Simulation summary

| Formula | Space group | Case | experiment | Functional | Remark | Result |
|---|---|---|---|---|---|---|
| antimony arsenide | Pmma | Pmma order with 67% unlike pairs | SbAs (R3m): band gap = 0 eV (metallic, no gap) | HSE06+D3(BJ) | - | computed band gap 0.00 eV |
| In₆N₅As | P31m | -0.8% uniaxial strain along [11-20] | - | DFT-HSE06 | - | computed smallest direct gap 0.333 eV |
| ordered Cd₀.₁₂₅Hg₀.₃₇₅Zn₀.₅Te | P3m1 | - | - | DFT-r2SCAN | - | density 6.492 g/cm³; mean distance to the nearest neighbour 2.713 Å; lattice constant a 4.476 Å; lattice constant c 29.44 Å; mean distance from the Te site to its 4 nearest neighbours 2.750 Å |
| BaCaNH | P63mc | -1.2% uniaxial strain along [0001] | - | DFT-r2SCAN | - | hole mass (harmonic mean over directions) 1.918 m_e; energy relative to the unstrained cell 0.726 meV/atom; uniaxial stress, positive in tension -0.889 GPa |
| epsilon-FeSi | P213 | - | - | N12 | - | volume 10.9 Å³ per atom |
| Ba2AlGeP | P21/m | - | - | DFT (LDA) | doubtful: the gap is so narrow that the bands may be crossed or inverted | computed band gap 0.09 eV |
| BaCoNi3O8 | R-3m | - | - | WC | - | density of states within about 0.4 eV of the Fermi level 0.577 states/eV per atom; spin polarisation near the Fermi level 38.69 %; largest spin moment on one atom 0.253 μB |
| Pt8Cu3AgGa4 | Immm | at 10 GPa | - | DFT-PBEsol | - | density of states within about 0.4 eV of the Fermi level 0.251 states/eV per atom |